Benchmark for Rb2CuTaS4 (Fddd)

Volume: calculated: DFT-PBE 29.77 Å³/atom; MACE-MPA-0 (machine-learned potential) 29.76 Å³/atom; HSEsol 27.88 Å³/atom; DFT-PBEsol 27.43 Å³/atom; DFT-HSE06 29.22 Å³/atom; DFT-r2SCAN 28.57 Å³/atom; r²SCAN+rVV10 27.47 Å³/atom | lab: 28.19 Å³/atom (diffraction)